First-principles data

Crystal; Symmetry; System; Functional; Remark; Result; observed
Y7ZnZr8N16; P-1; -; r²SCAN; -; bulk modulus B 213 GPa; -
Hf3CuN; Cmcm; (011) surface; r²SCAN; -; work function φ 3.66 eV; -
La16Pd15ZnSb32; I-42m; -; r2SCAN+rVV10; -; "shear modulus G 30 GPa; Young's modulus of elasticity 78 GPa"; -
NaCu7P8N16; I-4; -; B3LYP; -; V/N 10.0 Å³ per atom; -
MnZn2; I41/amd; -; r²SCAN; -; theoretical band gap 0.00 eV; -
TiAlSi; Cmcm; (021) surface; r²SCAN; -; work function φ 4.17 eV; -
FeGa3; P4_2/mnm; -; r2SCAN+rVV10; -; ΔHf -0.11 eV/atom; formation enthalpy -99.2 kJ/mol (powder, 298 K, direct synthesis calorimetry)
Y2O2(O2); C2/m; -; r2SCAN+U ΔSCF, scaled to measurement; -; estimated position of the lowest-energy 4f–5d absorption of trivalent cerium 2.93 eV; -
Mg2HfZr2; I4/mmm; -; r²SCAN; -; V/N 22.7 Å³ per atom; -
Ge2As2Se5; P-3m1; -; optB86b-vdW; -; V/N 22.7 Å³ per atom; -
HfMoN2; Pnma; -; HSE; -; V/N 10.7 Å³ per atom; -
BaGeTeO6; P312; (11-22) surface; r²SCAN; -; ΔE_ads of undissociated H2 at the r²SCAN level -0.08 eV; -
CeNiRh2B; P4mm; (001) surface; the study of adsorption in HSE06 (starting from r2SCAN's structures); -; "E_ads(N) from HSE06 -1.16 eV; E_ads(O) from HSE06 -1.67 eV; HSE06 adsorption energy difference ΔE_N* − ΔE_O* 0.51 eV"; -
wurtzite-stannite Cu2MgSiS4; -; interstitial Hg atom (Hg_i); r2SCAN, against HSE06's band edges; -; "donor ionization energy 2.15 eV; acceptor transition level relative to the valence band maximum 2.85 eV; deepest defect transition level, from the nearer of the VBM and CBM 0.91 eV"; -
CsSmSiS4; P2_12_12_1; -; G0W0 with the Bethe-Salpeter equation (from r2SCAN); 4f levels left out; "theoretical optical energy gap from BSE on top of G0W0 4.09 eV; energy of the lowest-lying direct excitonic state at the G₀W₀+BSE level 4.12 eV; theoretical electron–hole binding energy counted in the optical gap E_opt 0.67 eV"; -
L21 PrAu2In; -; -; r²SCAN; -; "mass density 11.91 g/cc; energy above the lowest-energy combination of other phases -19 meV per atom; electronic density of states at the Fermi level N(EF) 0.37 per eV per atom"; -